First-principles data

PbSnO2 [R3m], +1.5% biaxial strain in the (0001) plane | GGA-PBE | lattice constant a: 3.854 Å | lattice constant c: 17.95 Å | density: 7.720 g/cm³ | mean distance to the nearest neighbour: 2.230 Å | shortest distance from Pb to its first shell of neighbours: 2.447 Å | longest distance from Pb to its first shell of neighbours: 2.447 Å
SnGeSe$_4$ [P$\bar{3}$m1, No. 164] | r²SCAN+rVV10 | lattice constant a: 3.717 Å | lattice constant c: 12.38 Å | density: 5.686 g/cm³ | mean distance to the nearest neighbour: 2.641 Å
tetragonal SnO | rev-vdW-DF2 | lattice constant a: 3.846 Å | lattice constant c: 4.845 Å | density: 6.243 g/cm³ | mean distance to the nearest neighbour: 2.246 Å; vs experiment: a = 3.804, c = 4.826 Å (tetragonal PbO (B10) type), density = 6.446 g/cm³ (tetragonal)
Ta$_2$ZrC$_3$ [P2$_1$/m, No. 11], +0.5% uniaxial strain along [001] | r²SCAN | lattice constant a: 5.560 Å | lattice constant b: 3.201 Å | lattice constant c: 7.889 Å | density: 11.57 g/cm³ | mean distance to the nearest neighbour: 2.246 Å | shortest distance from Ta to its first shell of neighbours: 2.229 Å
CrPS4 [C2/m], -1.5% biaxial strain in the (001) plane | rev-vdW-DF2 | lattice constant a: 10.73 Å | lattice constant b: 7.113 Å | lattice constant c: 6.153 Å | density: 2.990 g/cm³ | mean distance to the nearest neighbour: 2.110 Å | shortest distance from Cr to its first shell of neighbours: 2.374 Å; vs experiment: CrPS4 (C2/m): a = 10.857, b = 7.248, c = 6.142 Å (powder X-ray diffraction, on the paper's own axes); unstrained CrPS4 (C2): density = 2.88 g/cm³ (directly measured density)
Cr$_3$V$_4$LiO$_{12}$ [P1, No. 1] | PBE+U | lattice constant a: 6.243 Å | lattice constant b: 6.542 Å | lattice constant c: 6.564 Å
Ti$_3$CN$_2$ [C2/m, No. 12], -2% biaxial strain in the (001) plane | GGA-PBEsol | lattice constant a: 15.24 Å | lattice constant b: 2.936 Å | lattice constant c: 5.231 Å | density: 5.505 g/cm³ | mean distance to the nearest neighbour: 2.089 Å | shortest distance from C to its first shell of neighbours: 2.084 Å
Nb$_4$Ta$_2$AsP$_5$ [Imm2, No. 44], +2% uniaxial strain along [001] | r²SCAN | lattice constant a: 3.331 Å | lattice constant b: 3.336 Å | lattice constant c: 35.24 Å | density: 8.172 g/cm³ | mean distance to the nearest neighbour: 2.549 Å | shortest distance from Ta to its first shell of neighbours: 2.532 Å
NiPtSi [Amm2, No. 38] | GGA-PBEsol | lattice constant a: 3.392 Å | lattice constant b: 11.04 Å | lattice constant c: 6.175 Å | density: 12.14 g/cm³ | mean distance to the nearest neighbour: 2.334 Å
GaPO$_4$ [I$\bar{4}$, No. 82] | r²SCAN | lattice constant a: 4.914 Å | lattice constant c: 7.430 Å | density: 3.049 g/cm³ | mean distance to the nearest neighbour: 1.580 Å | shortest distance from P to its first shell of neighbours: 1.531 Å | longest distance from P to its first shell of neighbours: 1.531 Å; vs experiment: GaPO4 (P3121): density = 3570 kg/m³
Zr2GeSiO8 [P3], +0.75% uniaxial strain along [11-20] | GGA-PBEsol | lattice constant a: 5.862 Å | lattice constant c: 9.655 Å | density: 2.365 g/cm³ | mean distance to the nearest neighbour: 1.728 Å | shortest distance from Ge to its first shell of neighbours: 1.741 Å | longest distance from Ge to its first shell of neighbours: 1.742 Å
M'-YTaO4 [P2/c], +1.6% uniaxial strain along [100] | GGA-PBE | lattice constant a: 5.230 Å | lattice constant b: 5.504 Å | lattice constant c: 5.317 Å | density: 7.295 g/cm³ | mean distance to the nearest neighbour: 1.996 Å | shortest distance from O to its first shell of neighbours: 1.890 Å; vs experiment: YTaO4 (M' monoclinic, P2/c): density = 7.55 g/cm³ (lightly doped phosphor); YTaO4 (P2/c): a = 5.109, c = 5.296 Å (powder, synchrotron X-ray diffraction, on the paper's own axes)
PbSnHgS3 [I4mm] | GGA-PBEsol | lattice constant a: 4.084 Å | lattice constant c: 16.88 Å | density: 7.345 g/cm³ | mean distance to the nearest neighbour: 2.670 Å
TaMoSe4 [Cm], +2% biaxial strain in the (100) plane | PBE+D3(BJ) | lattice constant a: 12.46 Å | lattice constant b: 3.426 Å | lattice constant c: 5.947 Å | density: 7.859 g/cm³ | mean distance to the nearest neighbour: 2.564 Å | shortest distance from Se to its first shell of neighbours: 2.557 Å
Tl2CdGeTe4 [I-42m] | GGA-PBE | lattice constant a: 8.630 Å | lattice constant c: 7.195 Å | density: 6.844 g/cm³ | mean distance to the nearest neighbour: 2.912 Å; vs experiment: a = 8.383 Å
alpha-cristobalite-like CO$_2$ [P4$_1$2$_1$2, No. 92], +1% uniaxial strain along [001] | GGA-PBE | lattice constant a: 4.069 Å | lattice constant c: 5.712 Å | density: 3.091 g/cm³ | mean distance to the nearest neighbour: 1.382 Å | shortest distance from C to its first shell of neighbours: 1.382 Å | longest distance from C to its first shell of neighbours: 1.430 Å; vs experiment: unstrained CO2 (solid, Pa-3): density = 1.56 g/cm³ (solid)